(010) Ga2SSe2 surface (Cm), 11.3 Å thick film
functional: DFT (PBEsol)
E_vac − E_VBM: 5.89 eV

NbAu4 (I4/mmm), (101) surface, 11.4 Å film
functional: r²SCAN+SOC
remark: doubtful: it includes the strain energy of another functional's geometry
surface formation energy: 1.51 J/m^2

MgTe (R-3m), isolated sheet, 2 ML
functional: rVV10
CBM depth below vacuum: 3.40 eV

(010) monoclinic wolframite-type CuWO4 surface, 16.6 Å thick film
functional: MACE-MPA-0 (machine-learned potential)
remark: not the ground state
surface formation energy: 0.85 J/m^2

YPd2Au8 (C2/m)
functional: PET-OMAD-S (machine-learned potential)
remark: without LO-TO splitting
highest-frequency Γ mode without LO–TO splitting: 194 cm-1

ordered Ga0.125Al0.875As0.5Sb0.5 (R3m), V_{As}^{0} defect (site 1 of 4), calculated in a cell of 48 atoms
functional: MGGAC
net magnetic moment of the simulation cell (spin only): 1 μ_B
highest spin magnetic moment among all atomic sites: 0.109 μ_B

(110) Ti5Ru4Cu surface (P4/m), 14.4 Å thick film
functional: r²SCAN+SOC
remark: doubtful: it includes the strain energy of another functional's geometry
surface formation energy: 2.91 J/m^2

AgCuBiO4 (Imma), Bi_{Cu}^{0} defect, relative to the pure elements, supercell of 28 atoms
functional: hybrid DFT (HSE06)
remark: doubtful: it includes the strain energy of another functional's geometry
formation energy: 0.21 eV

Sr2MgGa3Sn4 (C222), Bi_{Sn} defect (site 1 of 3), substitution level 1/12
functional: DFT (PBEsol)
density of states within about 0.4 eV of the Fermi energy: 0.365 states/eV per atom

YPdGa2 (Cmcm), Y_{Pd}^{0} defect, calculated in a cell of 32 atoms
functional: DFT (r2SCAN)
average outward displacement of the defect's nearest neighbors: 0.155 angstrom
largest host-atom relaxation distance: 0.285 angstrom

CaMg5Al2 (C2/m)
functional: HSE03
density of states within about 0.4 eV of the Fermi energy: 0.318 states/eV per atom

FePdNi4 (C2/m), (100) surface, 15.1 Å film
functional: PET-OMat-S (machine-learned potential)
surface formation energy: 2.25 J/m^2

ordered Hf0.8Zr0.2SSe (Cm), P_{Se} defect (site 5 of 5), substitution level 1/10
functional: HSE06+D3(BJ)
substitutional energy: 2.61 eV

Cu3Au-type Pd3Sn, Mo_{Sn} defect, substitution level 1/8
functional: hybrid DFT (HSE06)
remark: doubtful: the moment doesn't fit the electron count, so bands are partly filled on this k-mesh
theoretical energy gap between occupied and unoccupied states: 0.000 eV
net magnetic moment of the simulation cell (spin only): 2.25 μ_B
highest spin magnetic moment among all atomic sites: 1.801 μ_B

ordered CdS0.5Se0.5 (I212121), Sb_{S} defect (site 1 of 2), substitution level 1/8
functional: r²SCAN+rVV10
remark: doubtful
net magnetic moment of the simulation cell (spin only): 0.333 μ_B
highest spin magnetic moment among all atomic sites: 0.105 μ_B

TaCo4Ag (F-43m)
functional: DFT (PBEsol)
unit-cell edge length a: 6.628 angstrom

Mg3N2 (Ia-3), F_{N} defect (site 1 of 2), substitution level 1/16
functional: DFT (r2SCAN)
theoretical widest band gap in the vicinity of the Fermi level: 1.158 eV
theoretical energy gap between occupied and unoccupied states: 1.158 eV
lab value: undoped Mg3N2 (Ia-3): band gap 2.8 eV

(10-10) Au3Bi5Sb surface (P31m), 11.7 Å thick film
functional: hybrid DFT (HSE06)
theoretical energy gap: 0.00 eV

TaPt2SSe5 (P3m1), Ta_{i}^{0} defect, calculated in a cell of 36 atoms
functional: rVV10
density of states within about 0.4 eV of the Fermi energy: 0.437 states/eV per atom

Sc2TaB2 (C2/c)
functional: DFT (r2SCAN)
density of states within about 0.4 eV of the Fermi energy: 0.686 states/eV per atom
G_VRH: 57.12 GPa
E_VRH: 144.5 GPa
Poisson's ratio from the Hill-averaged bulk and shear moduli: 0.265
longitudinal wave velocity of the polycrystalline aggregate: 5.479 km/s
speed of sound (shear waves, polycrystal): 3.099 km/s

LaFeAl11 (P-1), Al_{i}^{0} defect, calculated in a cell of 26 atoms
functional: DFT (r2SCAN)
largest host-atom relaxation distance: 1.821 angstrom

ZnTiF6 (P-31c), V_{Zn}^{0} defect, relative to the pure elements, supercell of 48 atoms
functional: DFT (PBEsol)
formation energy: 8.86 eV

(001) Hf2Mo2C3 surface (C2/m), 5.2 Å thick film
functional: DFT (PBEsol)
surface formation energy: 2.59 J/m^2

YNi3Zn2 (Cmmm), La_{Y} defect, substitution level 1/6
functional: DFT (r2SCAN)
density of states within about 0.4 eV of the Fermi energy: 0.584 states/eV per atom